Task: estimate the MACE-MPA-0 (machine-learned potential) result for PtNi5 (P2/m) (+1.5% uniaxial strain along [010]).
Answer: energy relative to the unstrained cell 1.955 meV/atom and uniaxial stress, positive in tension 3.405 GPa

Q: What does PET-OMat-S (machine-learned potential) give for Cs2SnI6 (Fm-3m) (-1% uniaxial strain along [111])?
A: The volume is 48.6 Å³ per atom.
In the lab, unstrained Cs2SnI6 (Fm-3m) shows a volume of 43.67 Å³/atom (293 K, diffraction).